First-principles data

With PBEsol, we obtain for Sn2AlCuO6 in R3, no. 146 a formation energy of -1.71 eV per atom.
With PBEsol, we obtain for BiRbK2F6 in R3, no. 146 an elastic constant C44 of 11.02 GPa, a highest zone-centre vibration of the computed cell of 416.7 cm⁻¹, an energy of mixing from Rb3BiF6 and K3BiF6 in the R3 structure of 1.304 meV/atom, a Poisson's ratio (Hill average) of 0.331, a longitudinal speed of sound in a polycrystal of 3.176 km/s and a transverse speed of sound in a polycrystal of 1.596 km/s.
With r2SCAN+D3(BJ), we obtain for 3R-indium monoselenide (pressurized to 6 GPa) a volume of 25.7 Å³ per atom.
With PET-MAD-S 1.6 (machine-learned potential), we obtain for niobium arsenide in I41md, no. 109 (+1.8% shear, axes [100] and [001]) (remark: without LO-TO splitting) a highest zone-center phonon of 272 cm⁻¹. In the lab, unstrained NbAs (non-centrosymmetric body-centred tetragonal (NbAs type), I41md) shows a highest zone-centre phonon of 268.2 cm⁻¹ (single crystal, 300 K, polarized micro-Raman).
With optB88-vdW, we obtain for ZnAu2SiTe4 in I-42m, no. 121 a calculated band gap of 0.00 eV.
With r2SCAN+rVV10, we obtain for WZrSe4 in P2/m, no. 10 (lattice parameters set to ZrTiSe4 values) a calculated band gap of 0.00 eV.
Calculations on Sc6Zn2O in Fm-3m, no. 225 with HSE06 yield a bulk modulus of 79 GPa.
Calculations on MoMg3N4 in Pmn21, no. 31 with HSE06 yield a volume of 12.7 Å³ per atom.
With PBEsol, we obtain for Mo3Nb2Ti in P4/mmm, no. 123 a phonon-limited resistivity at 300 K of 11.7 μΩ cm.
Calculations on GaKGe in P63/mmc, no. 194 with PBEsol yield a volume of 27.4 Å³ per atom.
Calculations on AlGa2N2P in Cm, no. 8 with HISS+SOC yield a calculated smallest direct gap of 1.412 eV.
With r2SCAN, we obtain for InZrHf in P4/nmm, no. 129 ((110) biaxial strain, ε = -1.2%) (remark: without LO-TO splitting) a highest zone-center phonon of 192 cm⁻¹.
With r2SCAN, we obtain for SnPtSeS2 in C2/m, no. 12 (remark: doubtful: it includes the strain energy of another functional's geometry) a formation energy of -0.43 eV per atom.
Calculations on Ag3Ni2Ti3 in P-62m, no. 189 with r2SCAN yield a density of states within about 0.2 eV of the Fermi level of 0.735 states/eV per atom.
Calculations on Ni2Mn2Ba2Sb3As in C2, no. 5 with PBEsol yield a density of 6.957 g/cm³, a mean distance to the nearest neighbour of 2.645 Å, a lattice constant a of 6.232 Å, a lattice constant b of 11.69 Å, a lattice constant c of 6.175 Å and a β of the conventional cell of 90.42 °.
Calculations on ZnCd3SeTe3 in R3m, no. 160 with PBEsol yield a bulk modulus of 45 GPa.
Calculations on Al4N2PAs in P3m1 with PET-OMat-S (machine-learned potential) (remark: without LO-TO splitting) yield a highest zone-center phonon of 699 cm⁻¹.
With vdW-DF-cx, we obtain for Ti2Ge in I4/mmm, no. 139 (remark: doubtful: it includes the strain energy of another functional's geometry) an energy relative to the P-62m structure of 26.10 meV/atom.
With r2SCAN, we obtain for Zn5S3SeTe in R3m (+3% biaxial strain in the (10-10) plane) a strain normal to the (10-10) plane of -2.198 %.
With Tersoff (force field), we obtain for β-cristobalite silica in I-42d, no. 122 ((110) biaxial strain, ε = +4.5%) a lowest optical phonon at the zone centre (negative if imaginary) of 137.4 cm⁻¹.
With SevenNet-l3i5 (machine-learned potential), we obtain for Mn4ZrSc in F-43m, no. 216 a longitudinal speed of sound in a polycrystal of 5.547 km/s, a transverse speed of sound in a polycrystal of 2.081 km/s and an elastic Debye temperature of 289.6 K.
Calculations on TiRh3 in Pm-3m (-3% uniaxial strain along [001]) with PET-OMAD-S (machine-learned potential) (remark: without LO-TO splitting) yield a highest zone-center phonon of 234 cm⁻¹.
Calculations on Al6P2AsSb3 in P3m1, no. 156 ((11-20) biaxial strain, ε = -1.5%) with PBEsol yield an energy relative to the unstrained cell of 4.553 meV/atom and a mean in-plane stress, positive in tension of -1.936 GPa.
With PET-OMat-S (machine-learned potential), we obtain for ZnMnSi in I4/mmm, no. 139 (remark: without LO-TO splitting) a highest zone-center phonon of 412 cm⁻¹.